Simulation summary

* WMoO$_{6}$ (space group P4/mmm), P4/mmm ordering, 33% unlike pairs: DFT-PBE volume 14.0 Å³/atom
* CaBe$_{2}$Ge$_{2}$ (space group P4/nmm): DFT (r2SCAN) lattice constant a 4.009 Å, lattice constant c 9.861 Å, density 4.261 g/cm³, mean distance to the nearest neighbour 2.486 Å; vs experimental value: a = 4.02, c = 9.92 Å (diffraction), density 4.21 g/cm³ (CaBe2Ge2 type, X-ray diffraction)